First-principles data

In experiments on Fe2AlO4 (Fd-3m), a = 8.31 Å (powder XRD). At the DFT (PBEsol) level, spinel-type Fe2AlO4 shows a lattice parameter a of 8.259 Å, a density of 4.779 g/cm3 and a nearest-neighbor distance averaged over all atoms of 1.869 Å.
According to DFT (PBE), Si3C2 in No. 44 (at 10 GPa) has a lattice parameter a of 2.782 Å, a b of 2.811 Å, a unit-cell edge length c of 28.97 Å, a density of 3.174 g/cm3, a nearest-neighbor distance averaged over all atoms of 1.939 Å and a shortest center-to-vertex distance in the Si coordination polyhedron of 1.803 Å.
As measured, Cu2GeSe3 (Imm2) has a = 5.589, c = 5.485 Å (298 K, on the paper's own axes) and a density of 5.57 g/cm³. According to DFT (r2SCAN), orthorhombic Cu2GeSe3 in Imm2 has a lattice parameter a of 3.986 Å, a b of 11.73 Å, a unit-cell edge length c of 5.541 Å, a density of 5.600 g/cm3, a nearest-neighbor distance averaged over all atoms of 2.386 Å and a shortest center-to-vertex distance in the Se coordination polyhedron of 2.375 Å.
According to DFT (PBE), CuAu-I ordered InGaAs2 in P-4m2 (-0.75% biaxial strain in the (001) plane) has a lattice parameter a of 4.183 Å, a unit-cell edge length c of 6.038 Å, a density of 5.256 g/cm3, a nearest-neighbor distance averaged over all atoms of 2.547 Å, a shortest center-to-vertex distance in the Ga coordination polyhedron of 2.513 Å and a longest Ga–neighbour distance in the first coordination sphere of 2.513 Å.
At the DFT (PBE) level, BaSrHf2O6 in Pmm2 (+2% biaxial strain in the (100) plane) shows a lattice parameter a of 4.141 Å, a b of 8.526 Å, a unit-cell edge length c of 4.263 Å, a density of 7.479 g/cm3, a nearest-neighbor distance averaged over all atoms of 2.244 Å and a strain component in the direction normal to (100) of -0.917 %.
At the PBE+D3(BJ) level, TaWMo2Se8 in Pmm2 (-2.4% biaxial strain in the (010) plane) shows a lattice parameter a of 3.238 Å, a b of 12.76 Å, a unit-cell edge length c of 5.615 Å, a density of 8.509 g/cm3, a nearest-neighbor distance averaged over all atoms of 2.528 Å and a shortest center-to-vertex distance in the W coordination polyhedron of 2.524 Å.
According to DFT (PBEsol), InCuH2O2 in C2 has a lattice parameter a of 8.342 Å, a b of 5.733 Å, a unit-cell edge length c of 2.854 Å, a density of 5.167 g/cm3, a nearest-neighbor distance averaged over all atoms of 1.368 Å and a ∠(a, c) of the conventional cell of 90.66 °.
Measurements on unstrained Sr3MgPtO6 (R-3c) find a = 9.643, c = 11.111 Å (293 K, diffraction). At the DFT (LDA) level, Sr3MgPtO6 in No. 167 (under uniaxial strain of +0.8% in the [1-100] direction) shows a lattice parameter a of 9.528 Å, a unit-cell edge length c of 11.00 Å, a density of 6.699 g/cm3, a nearest-neighbor distance averaged over all atoms of 2.137 Å, a shortest center-to-vertex distance in the Mg coordination polyhedron of 2.138 Å and a longest Mg–neighbour distance in the first coordination sphere of 2.144 Å.
At the DFT (PBEsol) level, HfZrCrN3 in No. 156 (under uniaxial strain of +1.5% in the [1-100] direction) shows a lattice parameter a of 3.184 Å, a unit-cell edge length c of 7.269 Å, a density of 9.552 g/cm3, a nearest-neighbor distance averaged over all atoms of 2.157 Å, a shortest center-to-vertex distance in the Hf coordination polyhedron of 2.189 Å and a longest Hf–neighbour distance in the first coordination sphere of 2.252 Å.
At the DFT (LDA) level, YSc2In2N5 in No. 44 shows a lattice parameter a of 3.244 Å, a b of 4.615 Å, a unit-cell edge length c of 16.11 Å, a density of 6.586 g/cm3 and a nearest-neighbor distance averaged over all atoms of 2.254 Å.
According to DFT (PBE), Bi4O4SeTe in No. 12 has a lattice parameter a of 13.24 Å, a b of 3.976 Å, a unit-cell edge length c of 7.953 Å, a density of 9.185 g/cm3, a nearest-neighbor distance averaged over all atoms of 2.549 Å and a ∠(a, c) of the conventional cell of 107.1 °.
According to DFT (r2SCAN), KIn2CP in No. 99 (-1.5% (110) biaxial strain) has a lattice parameter a of 4.283 Å, a unit-cell edge length c of 6.800 Å, a density of 4.151 g/cm3, a nearest-neighbor distance averaged over all atoms of 2.483 Å, a shortest center-to-vertex distance in the P coordination polyhedron of 2.697 Å and a longest P–neighbour distance in the first coordination sphere of 2.697 Å.
At the DFT (r2SCAN) level, RhCuAl in No. 156 (at 9 GPa) shows a lattice parameter a of 2.718 Å, a unit-cell edge length c of 5.972 Å, a density of 8.408 g/cm3, a nearest-neighbor distance averaged over all atoms of 2.490 Å and an average Rh-site bond length (12 nearest neighbors) of 2.634 Å.
According to DFT (PBEsol), Li2FeNiO4 in No. 119 (-0.8% (110) biaxial strain) has a lattice parameter a of 3.999 Å, a unit-cell edge length c of 8.057 Å, a density of 4.961 g/cm3, a nearest-neighbor distance averaged over all atoms of 1.910 Å, a shortest center-to-vertex distance in the Li coordination polyhedron of 2.003 Å and a longest Li–neighbour distance in the first coordination sphere of 2.169 Å.
At the DFT (PBEsol) level, Pd2CoNiO4 in No. 10 (under uniaxial strain of -3% in the [001] direction) shows a lattice parameter a of 4.937 Å, a b of 2.857 Å, a unit-cell edge length c of 5.940 Å, a density of 8.031 g/cm3, a nearest-neighbor distance averaged over all atoms of 1.902 Å and a shortest center-to-vertex distance in the Pd coordination polyhedron of 1.951 Å.
At the DFT (PBEsol) level, ScInO3 in R32 shows a lattice parameter a of 5.394 Å, a unit-cell edge length c of 14.43 Å, a density of 5.693 g/cm3, a nearest-neighbor distance averaged over all atoms of 2.090 Å, a shortest center-to-vertex distance in the In coordination polyhedron of 2.115 Å and a longest In–neighbour distance in the first coordination sphere of 2.264 Å.
According to DFT (r2SCAN), Hf3ZrTi2N6 in No. 2 (-1.6% (001) biaxial strain) has a lattice parameter a of 3.102 Å, a b of 5.358 Å, a unit-cell edge length c of 8.396 Å, a density of 10.31 g/cm3, a nearest-neighbor distance averaged over all atoms of 2.189 Å and a shortest center-to-vertex distance in the N coordination polyhedron of 2.166 Å.
At the PBE+D3(BJ) level, In2SeS in No. 156 (at 4.5 GPa) shows a lattice parameter a of 3.844 Å, a unit-cell edge length c of 15.53 Å, a density of 5.694 g/cm3 and a nearest-neighbor distance averaged over all atoms of 2.554 Å.
At the DFT (PBE) level, a sheet of Sn2SSe shows a lattice parameter a of 4.137 Å, a b of 4.468 Å, a nearest-neighbor distance averaged over all atoms of 2.677 Å, a thickness t measured between outermost atomic centres of 8.485 Å, a shortest center-to-vertex distance in the S coordination polyhedron of 2.613 Å and a longest S–neighbour distance in the first coordination sphere of 2.713 Å.
Experiment gives NiPbO3 (R3c) a = 5.363, c = 14.09 Å. At the PBE+U level, NiPbO3 in R3c shows a lattice parameter a of 5.440 Å and a unit-cell edge length c of 14.40 Å.
When Mg2Sn (Fm-3m) at ambient pressure is measured, a = 6.765 Å (300 K). When Mg2Sn (cubic, Fm-3m) at ambient pressure is measured, the density is 3.6 g/cm³ (298 K). According to DFT (r2SCAN), antifluorite Mg2Sn in No. 225 (at 4 GPa) has a lattice parameter a of 6.587 Å, a density of 3.889 g/cm3, a nearest-neighbor distance averaged over all atoms of 2.852 Å, a shortest center-to-vertex distance in the Sn coordination polyhedron of 2.852 Å, a longest Sn–neighbour distance in the first coordination sphere of 2.852 Å and a ΔV/V0 of -7.085 %.
At the DFT (PBE) level, MnCoPd3Ni3 in No. 99 (under uniaxial strain of +1% in the [001] direction) shows a lattice parameter a of 3.741 Å, a unit-cell edge length c of 7.456 Å, a density of 9.693 g/cm3, a nearest-neighbor distance averaged over all atoms of 2.572 Å, a shortest center-to-vertex distance in the Ni coordination polyhedron of 2.536 Å and a longest Ni–neighbour distance in the first coordination sphere of 2.691 Å.
According to DFT (PBE), Al2PSb in R3m (-0.5% biaxial strain in the (0001) plane) has a lattice parameter a of 4.119 Å, a unit-cell edge length c of 20.44 Å, a density of 3.429 g/cm3, a nearest-neighbor distance averaged over all atoms of 2.464 Å, a shortest center-to-vertex distance in the Al coordination polyhedron of 2.389 Å and a longest Al–neighbour distance in the first coordination sphere of 2.676 Å.
Experimentally, ErNi3Al9 (R32) has a = 7.272, c = 27.346 Å (single crystal, 293 K, single-crystal X-ray diffraction). At the DFT (PBE) level, ErNi3Al9 in No. 155 shows a lattice parameter a of 7.270 Å and a unit-cell edge length c of 27.38 Å.
According to PBE+U, MgV2F8 in No. 139 has a lattice parameter a of 4.931 Å and a unit-cell edge length c of 10.04 Å.
At the DFT (PBEsol) level, AlBBi2 in No. 160 (at 3 GPa) shows a lattice parameter a of 4.070 Å, a unit-cell edge length c of 20.77 Å, a density of 7.619 g/cm3, a nearest-neighbor distance averaged over all atoms of 2.438 Å and an average Bi-site bond length (4 nearest neighbors) of 2.535 Å.
When unstrained Ti5Ga4 (P63/mcm) is measured, a = 7.861, c = 5.452 Å (diffraction). According to DFT (r2SCAN), Ti5Ga4 in No. 193 (-1.6% (0001) biaxial strain) has a lattice parameter a of 7.698 Å, a unit-cell edge length c of 5.447 Å, a density of 6.157 g/cm3, a nearest-neighbor distance averaged over all atoms of 2.621 Å, a shortest center-to-vertex distance in the Ga coordination polyhedron of 2.590 Å and a longest Ga–neighbour distance in the first coordination sphere of 2.812 Å.
According to DFT (PBE), ZnGeN2 in No. 160 has a lattice parameter a of 3.224 Å, a unit-cell edge length c of 15.97 Å, a density of 5.753 g/cm3, a nearest-neighbor distance averaged over all atoms of 1.892 Å, a shortest center-to-vertex distance in the Zn coordination polyhedron of 1.984 Å and a longest Zn–neighbour distance in the first coordination sphere of 2.120 Å.
According to DFT (PBEsol), In2Ga5N7 in No. 119 (+0.8% (001) biaxial strain) has a lattice parameter a of 3.293 Å, a unit-cell edge length c of 32.36 Å, a density of 6.401 g/cm3, a nearest-neighbor distance averaged over all atoms of 1.989 Å, a shortest center-to-vertex distance in the Ga coordination polyhedron of 1.962 Å and a longest Ga–neighbour distance in the first coordination sphere of 1.969 Å.
At the DFT (PBEsol) level, CuAu-ordered Ga2PAs in No. 115 shows a lattice parameter a of 3.920 Å, a unit-cell edge length c of 5.550 Å, a density of 4.776 g/cm3 and a nearest-neighbor distance averaged over all atoms of 2.387 Å.
At the DFT (PBEsol) level, Ge3Si3N8 in No. 6 (+0.8% (010) biaxial strain) shows a lattice parameter a of 7.884 Å, a b of 2.986 Å, a unit-cell edge length c of 7.910 Å, a density of 4.259 g/cm3, a nearest-neighbor distance averaged over all atoms of 1.777 Å and a shortest center-to-vertex distance in the Ge coordination polyhedron of 1.804 Å.
At the DFT (PBE) level, MgPb2SSe2 in P-3m1 shows a lattice parameter a of 4.171 Å, a unit-cell edge length c of 10.35 Å, a density of 6.698 g/cm3 and a nearest-neighbor distance averaged over all atoms of 2.899 Å.